Simulation summary

We ran DFT (PBEsol) on wurtzite silicon carbide (+2% equibiaxial strain in (11-20)) (remark: without LO-TO splitting) and found that its highest zone-center phonon frequency is 786 cm-1. Experiment gives unstrained SiC (3-layer polytype, F-43m) a highest zone-centre phonon of 795 cm⁻¹ (Raman). We ran PET-OMat-S (machine-learned potential) on Cd1 Mg1 Te2 (P-4m2) (remark: without LO-TO splitting) and found that its highest zone-center phonon frequency is 246 cm-1. When CaF2 (Fm-3m) is calculated with AM05 (remark: without LO-TO splitting), the highest zone-center phonon frequency is 313 cm-1. In the lab, it shows a highest zone-centre phonon of 320 cm⁻¹ (fluorite, Raman spectroscopy). When a 2D sheet of S1 Se1 Sn1 is calculated with DFT (PBE) (remark: without LO-TO splitting), the highest zone-center phonon frequency is 313 cm-1. When Al3 As1 Sb2 (P3m1) is calculated with r2SCAN meta-GGA (remark: without LO-TO splitting), the highest zone-center phonon frequency is 361 cm-1. We ran DFT (PBE) on a 2D sheet of bismuth iodide (BiI₃) (remark: without LO-TO splitting) and found that its highest zone-center phonon frequency is 142 cm-1. When monoclinic indium germanate (ε_[001] = +1%, uniaxial) is calculated with r²SCAN+rVV10 (remark: without LO-TO splitting), the highest zone-center phonon frequency is 1021 cm-1. We ran r2SCAN meta-GGA on Al1 N2 Sc1 (P4/mmm) (+1.6% equibiaxial strain in (110)) (remark: without LO-TO splitting) and found that its highest zone-center phonon frequency is 622 cm-1. We ran PET-MAD-S 1.6+D3(BJ) (machine-learned potential) on bismuth telluride chloride (BiTeCl) (P6₃mc) (remark: without LO-TO splitting) and found that its highest zone-center phonon frequency is 194 cm-1. When Hf2N2S (P63/mmc) is calculated with DFT (PBEsol) (remark: without LO-TO splitting), the highest zone-center phonon frequency is 634 cm-1. We ran PBE+D3(BJ) on Hf2 S6 Zr1 (R-3) (-1% equibiaxial strain in (0001)) (remark: without LO-TO splitting) and found that its highest zone-center phonon frequency is 335 cm-1. When aluminium oxychloride (AlOCl) (Pmmn) (ε_[100] = -1%, uniaxial) is calculated with MACE-MPA-0+D3(BJ) (machine-learned potential) (remark: without LO-TO splitting), the highest zone-center phonon frequency is 771 cm-1. When 1T-hafnium diselenide (applied [11-20]–[0001] shear of +2.25%) is calculated with PBE+D3(BJ) (remark: without LO-TO splitting), the highest zone-center phonon frequency is 219 cm-1. We ran PET-OMat-S (machine-learned potential) on Hf1 O5 W1 (Pmc2₁) (remark: without LO-TO splitting) and found that its highest zone-center phonon frequency is 968 cm-1. We ran optB86b-vdW on a 2D sheet of molybdenum diselenide (MoSe₂) (remark: without LO-TO splitting) and found that its highest zone-center phonon frequency is 347 cm-1. We ran SevenNet-l3i5+D3(BJ) (machine-learned potential) on a sheet of BiSbI6 (remark: without LO-TO splitting) and found that its highest zone-center phonon frequency is 144 cm-1.